We ran phonons alone in r2SCAN, at 300 K on ErGa3 (Pm-3m) and found that its mean free path of electrons at 300 K in r2SCAN is 7.1 nm.

We ran r2SCAN meta-GGA on La2NiP2 (P63/mmc, no. 194) and found that its formation energy is -1.47 eV/atom.

We ran DFT (PBEsol) on Mg6Pd3Sn (P4/mmm, no. 123) and found that its shear modulus is 20 GPa and its Young's modulus is 54 GPa.

When Ge2AsTe2 (R3m, no. 160) is calculated with rev-vdW-DF2, the volume is 26.3 Å³/atom.

When Pd2In2Ga (P-3m1) is calculated with r2SCAN meta-GGA, the shear modulus is 45 GPa and the Young's modulus is 118 GPa.

When CrTiN2 (Cmcm, no. 63) is calculated with r2SCAN meta-GGA, the density is 5.38 g/cm³, the energy above competing phases is 214 meV/atom, the cohesive energy is 5.63 eV/atom and the states at Fermi level is 0.16 per eV per atom.

When AgIr2S4 (C2/m, no. 12) is calculated with HSE06 hybrid DFT, the net magnetic moment is 0.00 μB/atom.

We ran r2SCAN meta-GGA on ScIn3S6 (P-31c, no. 163) and found that its bulk modulus is 14 GPa.

When the (0001) face of TlYTe2 (R-3m, no. 166) (a different cut) is calculated with r2SCAN+rVV10 (remark: may be polar), the surface energy is 0.72 J/m2.

When C-type La2O3 is calculated with HSE06 hybrid DFT, the volume is 18.3 Å³/atom. Experiment gives La2O3 (Ia-3) a volume of 18.62 Å³/atom (diffraction).

When AlGe2Si2As (Imm2, no. 44) is calculated with r2SCAN meta-GGA, the formation energy is -0.17 eV/atom.

We ran r2SCAN meta-GGA on Sr3Ga2Ge4 (P31m) and found that its logarithmic mean energy of the phonons that couple in r2SCAN is 9.6 meV, its London penetration depth without defects in r2SCAN is 85 nm, its coherence length without defects in r2SCAN is 112 nm, its spread of the superconducting gap over the Fermi surface in r2SCAN is 70 % and its product of λ and the phonons' mean square energy in r2SCAN is 101 meV².